According to MACE-MPA-0 (machine-learned potential), monoclinic NaCuMnSe2 (Cm, No. 8) has a volume of 21.5 Å³/atom. At the TM level, SnGeSe2 (C2/m) (+2% uniaxial strain along [0001]) shows a volume of 24.0 Å³/atom. At the PBEsol level, trigonal RbAg2TlSe2 (P-3m1, No. 164) (P-3m1 ordering, 25% unlike pairs) shows a volume of 26.7 Å³/atom. At the rev-vdW-DF2 level, monoclinic VSnNbS6 (Cm, No. 8) shows a volume of 20.4 Å³/atom. At the PBEsol level, monoclinic Al3P2As (C2/m, No. 12) (atomic ordering with Immm symmetry) shows a volume of 16.7 Å³/atom. According to r²SCAN, cubic UPt4Ag (F-43m, No. 216) has a volume of 17.5 Å³/atom. According to EAM (force field), Ta8Co3NiAl12 (R-3m) (at 5 GPa) (remark: doubtful: it relaxed to a cell whose proportions differ from the given one's by over 8%) has a volume of 15.4 Å³/atom. According to PET-MAD-S 1.6 (machine-learned potential), Mg8Pt4Pd2ZnAu (P2/m) has a volume of 16.0 Å³/atom. At the r²SCAN level, monoclinic Y2SnTe4 (Cm, No. 8) shows a volume of 35.3 Å³/atom. According to r2SCAN+D3(BJ), rhombohedral SnTe2 (R-3m, No. 166) has a volume of 31.9 Å³/atom. At the r2SCAN+D3(BJ) level, monoclinic SnS2 (P21/c, No. 14) shows a volume of 27.4 Å³/atom. According to PET-MAD-S 1.6 (machine-learned potential), cubic Cs2PoI6 (Fm-3m, No. 225) ((110) in-plane biaxial strain of +1.5%) has a volume of 48.4 Å³/atom. As measured, unstrained Cs2PoI6 (Fm-3m) has a volume of 45.52 Å³/atom (diffraction).